Nb4Mo3Ni2 in P-3m1, -1.5% uniaxial strain along [1-100] by optB86b-vdW => density of states within about 0.2 eV of the Fermi energy 1.110 states/eV per atom
C12H10Cl2ZnN2O4 in P-1, +3% uniaxial strain along [100], other dimensions held by HSE06+D3 => calculated direct band gap 4.004 eV, strain energy 0.565 meV atom⁻¹, uniaxial tensile stress (negative in compression) 0.886 GPa
Zn₂Sc₃AlO₈ in R3̄m by r2SCAN => effective mass of electrons 0.40 m0
C₁₄H₁₄Cl₂HgN₂O in P1̄, pressurized to 3 GPa by HSE06+D3 => unit-cell parameter a 7.680 Å, unit-cell edge length b 9.034 Å, lattice constant c 9.629 Å, ρ 2.552 g/cm³, average nearest-neighbour interatomic distance 1.244 Å, minimum distance from N to its nearest neighbors 1.276 Å; vs experiment: C14H14Cl2HgN2O (P-1): a = 7.972, b = 9.355, c = 10.602 Å (single crystal, 293 K, single-crystal X-ray diffraction, on the paper's own axes)
BiVCl₆ in R3̄, +1% uniaxial strain parallel to [0001] by r2SCAN => unit-cell parameter a 6.308 Å, lattice constant c 17.50 Å, ρ 3.904 g/cm³, average nearest-neighbour interatomic distance 2.434 Å, minimum distance from Bi to its nearest neighbors 2.740 Å, longest Bi bond length in the first coordination shell 2.740 Å
MgPbSnTe₃ in P3m1 by rSCAN => calculated direct band gap 0.825 eV
MnCoZn₂ in I4/mmm, pressurized to 9 GPa by PBEsol+DMFT => max. long-lived d moment (PM state) 3.031 μ_B, largest unscreened (instantaneous) d-shell local moment 3.251 μ_B
SrMgTi2N4 in P4mm by MACE-MPA-0+D3(BJ) (machine-learned potential) (remark: without LO-TO splitting) => top zone-centre optical mode 804 cm⁻¹
LaCrSe₃ in R3̄ by r2SCAN (remark: doubtful: the gap is so narrow that the bands may be inverted) => effective mass of electrons 0.63 m0
BaRhSeO6 in P312 by MACE-MPA-0 (machine-learned potential) => softest optical mode frequency at q = 0 (negative if unstable) 81.60 cm⁻¹
Hf₂SnS₅Te in P3m1, +3% biaxial strain parallel to (0001) by rev-vdW-DF2 => atomic volume 24.5 Å^3/atom
W2SSe3 in P3m1 by HSE06+D3(BJ) => calculated direct band gap 1.669 eV
gadolinium orthogallate in Pm3̄m, fixed LaGaO₃ cell by HSE06+BSE (remark: doubtful) => binding energy Eb of the lowest-energy direct exciton 0.740 eV, photon energy of the first optically allowed exciton resonance 3.501 eV, strong optical absorption onset E_onset at 10 μm⁻¹ 3.462 eV, optical reflectance for 589 nm light 13.94 %, real refractive index (589 nm) 2.192
potassium tetrathioarsenate in I4̄2m by r²SCANh => calculated direct band gap 3.359 eV
GeIBr2 in C2/m by HSE06+D3 => unit-cell parameter a 7.241 Å, unit-cell edge length b 12.04 Å, lattice constant c 8.204 Å, ρ 3.544 g/cm³, average nearest-neighbour interatomic distance 2.345 Å, conventional-cell β 109.6 °
Rb₂PtBrCl₂I in Amm2 by HSE06 => ρ 4.093 g/cm³, average nearest-neighbour interatomic distance 2.691 Å, unit-cell parameter a 4.636 Å, unit-cell edge length b 11.45 Å, lattice constant c 9.840 Å, Pt-site bond length averaged over the 4 nearest neighbours 2.421 Å
4H-Ge in P63/mmc, +1.5% shear strain between [11-20] and [1-100] by r2SCAN => median of the optical transition energies 3.433 eV, strain energy 0.830 meV atom⁻¹, shear stress 0.858 GPa
ordered Hf₀.₂₅Zr₀.₂₅Ti₀.₅NbGe in Amm2, +2% uniaxial strain parallel to [100] by PBEsol => atomic volume 17.5 Å^3/atom
WOBr₂I₂ in P1 by r²SCAN+rVV10 => formation energy -1.05 eV atom⁻¹
wurtzite gallium(III) antimonide in P6₃mc by revTPSS => calculated direct band gap 0.151 eV; vs experiment: GaSb (P63mc): band gap = 0.84 eV (nanostructure, monochromated valence EELS onset)
Ga2Al4Sb3As3 in P3m1 by GAM => VRH shear modulus G 33.58 GPa, isotropic Young's modulus in the Voigt–Reuss–Hill (VRH) scheme 82.07 GPa, c11 98.36 GPa, c12 29.00 GPa, c13 18.53 GPa
Na₂FeRuSe₆ in R3̄ by PBEsol => magnetization M 0.23 μB/atom
Pb₄SnS₃Se₂ in I4/mmm by r2SCAN => atomic volume 27.5 Å^3/atom
1T-palladium diselenide by r2SCAN => unit-cell parameter a 3.758 Å, lattice constant c 5.032 Å, ρ 7.133 g/cm³, average nearest-neighbour interatomic distance 2.527 Å, minimum distance from Pd to its nearest neighbors 2.527 Å, longest Pd bond length in the first coordination shell 2.527 Å; vs experiment: PdSe2 (distorted pyrite-type orthorhombic, Pbca): density = 6.77 g/cm³